First-principles data

| formula | symmetry | case | method | calculated smallest direct gap [eV] | measured |
|---|---|---|---|---|---|
| trigonal YAlB2N4 | P3m1, trigonal | - | HSE06@PBE | 1.984 | - |
| monoclinic In2Sc3N5 | C2/m, monoclinic | at the lattice parameters of Y2Sc3N5 | WC | 1.560 | - |
| rhombohedral Al2PAs | R3m, rhombohedral | ε_biax = +1.5% in the (0001) plane | HSE06@PBE | 2.755 | - |
| tetragonal GaAl3P2Sb2 | P-4m2, tetragonal | ε_biax = +1% in the (001) plane | r2SCAN+D3(BJ) | 1.115 | - |
| rocksalt RbCl | - | under 1 GPa | PBE0 | 7.175 | RbCl (NaCl structure, Fm-3m) at ambient pressure: band gap 8.5 eV |
| trigonal GaAlAs2 | P3m1, trigonal | - | HSE06@PBE | 1.252 | - |
| monoclinic Mg6CdZnO8 | P2/m, monoclinic | - | WC | 2.752 | - |
| monoclinic Cs2PdI2F4 | C2/m, monoclinic | ε_biax = +1.2% in the (010) plane | HSE06@PBE | 1.442 | - |
| cotunnite HfO2 | Pnma, orthorhombic | ε_biax = -2% in the (010) plane | HSE06@PBE | 5.541 | unstrained HfO2 (monoclinic, P21/c): smallest direct gap 5.61 eV (powder, 300 K, diffuse reflectance) |
| SiO2 | Ima2 | -3.6% biaxial strain in the (001) plane | PBEsol | 5.936 | unstrained SiO2 (P42/mnm): optical gap 8.75 eV (single crystal, 290 K, optical absorption threshold) |
| geikielite (MgTiO3) | - | - | GW (G₀W₀@PBEsol) | 5.807 | band gap 3.7 eV (298 K) |
| alpha-LiGaO2 | R-3m | -1% uniaxial strain along [0001] | GW (G₀W₀@PBE) | 6.306 | unstrained LiGaO2 (Pna21): band gap 5.2 eV |